DFT results

| Formula | Symmetry | Case | Theory | Result | experiment |
|---|---|---|---|---|---|
| trigonal Al2 Mo4 Nb3 | P3̄m1 | - | r2SCAN | volume 16.4 Å³ per atom | - |
| monoclinic Ag1 Au1 Cu8 | P2/m | - | BLYP | electronic density of states near the Fermi level (within about 0.2 eV) 0.279 states/eV per atom | - |
| Al2Zr2TeSe | P4mm | - | revTPSS | enthalpy of formation -0.34 eV per atom | - |
| Ca3WO6 | P21/c | +2.4% uniaxial strain along [100], other dimensions held | r2SCAN | average nearest-neighbour interatomic distance 2.059 angstrom; distance from tungsten to the closest atom in its first coordination shell 1.931 angstrom; longest W bond length in the first coordination shell 1.948 angstrom | - |
| beta-Ti | - | - | r2SCAN | electronic density of states near the Fermi level (within about 0.2 eV) 2.212 states/eV per atom; average v_F 2.963 10⁵ m/s | - |
| tetragonal Au2 C1 N1 Pb4 Rh2 | I4/mmm | - | PBEsol | enthalpy of formation 0.42 eV per atom | - |
| C7H10O5 | P1 | at 4 GPa | r2SCAN+D3(BJ) | volume 7.0 Å³ per atom | C7H10O5 (P1) at ambient pressure: volume 8.71 Å³/atom (100 K, diffraction) |
| trigonal As3 B2 Ga2 Sb1 | P3m1 | - | r2SCAN | electronic density of states near the Fermi level (within about 0.2 eV) 0.156 states/eV per atom | - |